Calculated properties

| Formula | Space group | System | observed | Theory | Remark | Result |
|---|---|---|---|---|---|---|
| CuMn2O5 | C2/c, No. 15 | - | - | r2SCAN+U+rVV10 | - | bulk modulus 200 GPa |
| TaZn2Ga | P4/mmm, No. 123 | - | - | r2SCAN | - | density 10.67 g/cm³; energy above competing phases -4 meV/atom; cohesive energy 3.62 eV/atom; states at Fermi level 0.18 per eV per atom |
| NaSr3Be3(BO3)3F4 | R3m | - | volume = 11.38 Å³/atom (93 K, diffraction) | r2SCAN | - | volume 11.6 Å³ per atom |
| La23AgAl72 | P-6m2, No. 187 | - | - | r2SCAN | - | magnetic moment 0.00 μB per atom |
| Zn17MnW18N36 | P-3m1 | - | - | r2SCAN | - | density 11.66 g/cm³; energy above competing phases 35 meV/atom; cohesive energy 5.20 eV/atom |
| Th6Mn23-type Zr6Fe23 | Fm-3m, No. 225 | - | - | r2SCAN | - | bulk modulus 147 GPa |
| Y5Tl2Te2 | Cmce, No. 64 | - | - | r2SCAN+rVV10 | - | calculated band gap 0.00 eV |
| Fe3Ni2(105) surface | P4/mmm, No. 123 | - | - | r2SCAN | - | surface energy 2.36 J/m² |
| KCu2VSe4 | Ama2 | - | - | HSE06 | - | calculated band gap 1.75 eV |
| CuGe2P3 | Cc, No. 9 | - | CuGe2P3 (phase not stated): density = 4.318 g/cm³ | r2SCAN+rVV10 | - | density 4.41 g/cm³; energy above competing phases -36 meV/atom; cohesive energy 3.95 eV/atom |
| Na2GeS3 | P21/c | - | - | derived from HSE06, and from the study of self-trapping (r2SCAN, with the carrier's self-interaction removed), with any spin-orbit correction | - | calculated band gap, with any spin-orbit shift, less the depth of the self-trapped hole's level 2.73 eV |
| RbIr2Sb2 | I4/mmm, No. 139 | - | - | r2SCAN | - | volume 26.6 Å³ per atom |
| Ga2Te5 | C2/m | - | Ga2Te5 (I4/m): smallest direct gap = 1.36 eV (film, optical absorption corrected for scattering) | HSE06 | - | calculated least direct gap 1.22 eV |
| PtICl | P-1, No. 2 | - | - | r2SCAN+rVV10 | - | bulk modulus 16 GPa |
| ErMn2O5 | Pbam, No. 55 | - | - | r2SCAN | 4f moments left out | magnetic moment 0.00 μB per atom |
| Zr6As2O | C2/m, No. 12 | point defect B_i | - | r2SCAN | - | binding energy of one added B atom 1.37 eV; volume that one added B atom takes up 8.0 Å³; change of the cell's net moment with one B atom added 0.00 μB |